Computed values

Compound	Space group	Functional	Result	measured
Al7In8O32ScZn8	Fmm2, No. 42	r2SCANh	calculated band gap with SOC 3.19 eV; D_calc 5.61 g/cm3; signed distance to the hull of all other phases (positive above) 106 meV atom⁻¹	-
Y2Co12P7	P-6	DFT (r2SCAN)	magnetic moment per atom 0.44 μB per atom	saturation moment per atom = 0.1762 μB (powder, 1.4 K, pulsed-field magnetisation up to 56 T)